According to HSE06@PBE, the (100) facet of hafnium dioxide (HfO2) (P42/nmc, no. 137) (5.3 Å slab) has a theoretical direct band gap of 4.237 eV. When bulk HfO2 (monoclinic, P21/c) is measured, the smallest direct gap is 5.61 eV (powder, 300 K, diffuse reflectance).
According to PBE0@PBE, the La1 N1 O4 (110) surface (I41/amd, no. 141) (5.0 Å slab) has a theoretical direct band gap of 5.652 eV.
At the GGA-PBE level, the (11-20) facet of indium gallium zinc oxide (InGaZnO4) (R3m, no. 160) (8.4 Å slab) shows a theoretical direct band gap of 1.407 eV. Experimentally, bulk InGaZnO4 (R-3m) has a band gap of 3.5 eV (single crystal).
At the HSE06@PBE level, a (0001) surface slab of silicon dioxide (SiO2) (around 7 angstroms thick, outermost oxygen swapped out for selenium) shows a theoretical direct band gap of 3.446 eV.
According to HSE, an ultrathin sheet of Pt1 S4 Sn1 (C2/m, no. 12) (2-layer stack) has a theoretical direct band gap of 2.092 eV.
At the HSE06@PBE level, the (110) surface of HfZrO4 (I41/a) (5.3 Å film) shows a theoretical direct band gap of 4.703 eV.
At the r²SCAN level, the B1 zinc(II) oxide (001) surface (13.0 Å slab) shows a theoretical direct band gap of 2.524 eV. When bulk ZnO (P63mc) is measured, the band gap is 3.25 eV.
According to HSE06@PBE, indium sesquioxide (In2O3) (C2/m, no. 12) has a theoretical direct band gap of 2.498 eV. As measured, In2O3 (cubic bixbyite, Ia-3) has a band gap of 2.9 eV.
At the GGA-PBEsol level, the O5 Ta1 V1 (010) surface (P21/m, no. 11) (7.4 Å slab) shows a theoretical direct band gap of 1.768 eV.
According to GGA-PBEsol, the (11-20) surface of Al2BAs3 (P3m1) (9.5 Å film) has a theoretical direct band gap of 0.732 eV.
At the GGA-PBE level, the (100) surface of Ga5As3Sb2 (C2) (18.8 Å film) shows a theoretical direct band gap of 0.671 eV. Experiment gives GaAs0.6Sb0.4 (alloy, F-43m) a band gap of 0.95 eV (298 K, E0 transition; flash-evaporated films and bulk samples, optical measurement).
According to GGA-PBE, the (010) facet of sinoite (disilicon dinitride oxide) (8.3 Å slab) has a theoretical direct band gap of 3.136 eV.
At the RPBE level, scheelite-type strontium molybdate(VI) (I41/a, no. 88) shows a theoretical direct band gap of 3.736 eV.
According to HSE06@PBE, the (001) surface of ferruccite (NaBF4) (Cmcm) (13.8 Å film) has a theoretical direct band gap of 10.34 eV.
According to HSE06@PBE, 1T-hafnium disulphide (P-3m1, no. 164) has a theoretical direct band gap of 2.776 eV.
According to HSE, the (11-20) surface of ilmenite-type MgSnO3 (R-3) (5.3 Å film) has a theoretical direct band gap of 3.524 eV.
At the r²SCAN level, yttrium vanadate (YVO4) (I41/amd, no. 141) shows a theoretical direct band gap of 3.310 eV. Measurements on it find a band gap of 3.78 eV (optical absorption).
At the GGA-PBE level, the As2 Ca1 Zn2 (11-20) surface (P-3m1, no. 164) (8.4 Å slab) shows a theoretical direct band gap of 0.893 eV.
At the PBEsol+D3(BJ) level, an ultrathin sheet of Bi1 Sb1 Te3 (R3m, no. 160) (2-layer stack) shows a theoretical direct band gap of 0.460 eV.
According to GGA-PBE, the (11-20) surface of InGaSbAs (R3m) (6.6 Å film) has a theoretical direct band gap of 0.472 eV.
At the HSE level, chalcopyrite copper indium selenide (I-42d, no. 122) shows a theoretical direct band gap of 0.773 eV. Measurements on it find a band gap of 1.0 eV (chalcopyrite, direct).
According to HSE06@PBE, Al1 As5 Ga3 In1 (Cm, no. 8) has a theoretical direct band gap of 0.805 eV.
At the PBE0@PBE level, the ordered Mg0.5Cd0.5Te (11-20) surface (P3m1, no. 156) (4.6 Å slab) shows a theoretical direct band gap of 4.056 eV.
According to rev-vdW-DF2, a sheet of GeBi2Te4 (R-3m) (2 layers) has a theoretical direct band gap of 0.619 eV. In experiments on bulk GeBi2Te4 (R-3m), the band gap is 0.2 eV.